NaRbS (space group P42/mmc) was studied in PBEsol+D3, where its heat of formation equals -1.16 eV per atom.

Within EAM (force field), CoCu3Pt2 (space group Cmcm) is found to have a VRH shear modulus G of 52.32 GPa, a VRH Young's modulus of 143.2 GPa, a highest zone-center phonon frequency of the computed cell of 259.7 cm⁻¹, a CoCu–PtCu mixing energy (P63/mmc endmembers as reference) of -45.89 meV atom⁻¹, a VRH Poisson's ratio of 0.368 and a longitudinal sound velocity vl (polycrystalline) of 4.152 km s⁻¹.

Within PET-MAD-S 1.6 (machine-learned potential), AgCu6Si (space group P-6m2) is found to have a heat of formation of 0.03 eV per atom.

Within SCAN, C6Nb3Ta2W (space group P3m1) is found to have a DOS near EF (about ±0.4 eV) of 0.363 states/eV per atom.

Within r²SCANh, CdI2-type hafnium(IV) selenide (under +2.4% shear between [1-100] and [11-20]) is found to have a theoretical min. direct gap of 2.134 eV. Experiment gives unstrained HfSe2 (1T, P-3m1) a smallest direct gap of 2.02 eV (reflectivity).

Mo5TaW2 (space group I4/mmm) was studied in r2SCAN meta-GGA, where its DOS near EF (about ±0.2 eV) equals 0.503 states/eV per atom.

CuNiO2 (space group C2/m) ((001) plane strained biaxially by +1%, remaining dimensions unchanged) was studied in PET-OMat-S (machine-learned potential), where its lowest zone-center optical phonon frequency (negative if imaginary) equals 145.1 cm⁻¹.

3R-CuLaO2 was studied in HSE06 hybrid DFT, where its theoretical electronic band gap equals 3.83 eV.

Cs2I3K (space group P-3m1) was studied in HSE06 hybrid DFT, where its mass per unit volume equals 3.466 g/cm3, its mean NN distance equals 3.761 Å, its lattice parameter a equals 5.357 Å, its cell length c equals 13.22 Å and its average of the 6 shortest interatomic distances from the I site equals 3.800 Å.

Within GGA-PBEsol, SSe2TeZn4 (space group Pmm2) is found to have a heat of formation of -0.62 eV per atom.

Within r2SCAN meta-GGA, Al2As3In (space group Imm2) (remark: without LO-TO splitting) is found to have a top zone-centre optical mode of 356 cm⁻¹.

AgPd2Zr (space group P4/mmm) was studied in SevenNet-l3i5 (machine-learned potential), where its V/N equals 17.9 Å³/atom.

Within MS1, B2STa3 (space group P63/mmc) is found to have a heat of formation of -0.66 eV per atom.

AuCuNNi2 (space group P4/mmm) was studied in GGA-PBEsol, where its electrical resistivity at 300 K equals 41.4 uOhm cm.

sodium metagallate (NaGaO2) (space group I-42d) was studied in HSE06 hybrid DFT, where its theoretical electronic band gap equals 4.53 eV.

PdNiSn (space group P4/nmm) was studied in HSE06 hybrid DFT, where its lowest zone-center optical phonon frequency (negative if imaginary) equals 58.38 cm⁻¹.

Within PET-OMAD-S (machine-learned potential), hafnium monosilicide (HfSi) (space group Cmcm) is found to have a V/N of 16.7 Å³/atom. When HfSi (Pnma) is measured, the volume is 16.97 Å³/atom (diffraction).

GeO8Zn6 (space group Fm-3m) was studied in MACE-MPA-0 (machine-learned potential), where its VRH shear modulus G equals 53.27 GPa, its VRH Young's modulus equals 142.9 GPa, its C11 equals 196.7 GPa, its C12 equals 126.2 GPa, its C44 equals 70.24 GPa and its highest zone-center phonon frequency of the computed cell equals 550.3 cm⁻¹.

CaLaIrIn (space group Amm2) was studied in MS1, where its V/N equals 26.9 Å³/atom.

Within HSE06 hybrid DFT, lanthanum orthoniobate (LaNbO4) (space group P4/nbm) is found to have a mass per unit volume of 5.907 g/cm3, a mean NN distance of 1.971 Å, a lattice parameter a of 5.662 Å, a cell length c of 5.188 Å and an average of the 6 shortest interatomic distances from the La site of 2.504 Å. When LaNbO4 (monoclinic, C2/c) is measured, the density is 5.906 g/cm³ (powder, X-ray density, XRD unit cell).

Within GGA-PBEsol, GaAlBP3 (space group P3m1) is found to have a polycrystalline transverse sound velocity of 4.330 km s⁻¹ and a Debye temperature (elastic) of 553.3 K.

Within DFT-LDA, GaI2InSe2 (space group Cm) ((010) in-plane biaxial strain of -1.5%) (remark: without LO-TO splitting) is found to have a top zone-centre optical mode of 259 cm⁻¹.

SbTeY2 (space group R-3m) was studied in r2SCAN meta-GGA, where its DOS near EF (about ±0.2 eV) equals 0.393 states/eV per atom, its avg. Fermi velocity vF equals 6.753 10⁵ m/s, its Drude plasma energy ħω_p averaged over directions equals 4.409 eV, its ħω_p,ab equals 4.528 eV, its ħω_p,c equals 4.160 eV and its mean ρ0 × λ over crystal directions equals 19.08 10⁻¹⁶ Ω m².

V2PdC (space group R3m) was studied in PET-OMat-S (machine-learned potential) (remark: without LO-TO splitting), where its top zone-centre optical mode equals 718 cm⁻¹.